rVV10 run on tetragonal NbLaO4 in I41/a, +0.5% biaxial strain parallel to (001) finished: calculated band gap Eg = 4.10 eV [measured: NbLaO4 (C2/c): optical gap 4.35 eV (from a fit that allows for excitons, at an unstated temperature, by diffuse reflectance, on a powder)]
PBEsol run on monoclinic SbSe2 in C2/c finished: crystal density = 5.622 g cm⁻³, average nearest-neighbor distance = 2.697 Å, length of lattice vector a = 15.87 Å, unit cell dimension b = 5.525 Å, c-axis lattice parameter = 7.539 Å, cell angle beta (conventional cell) = 90.48 °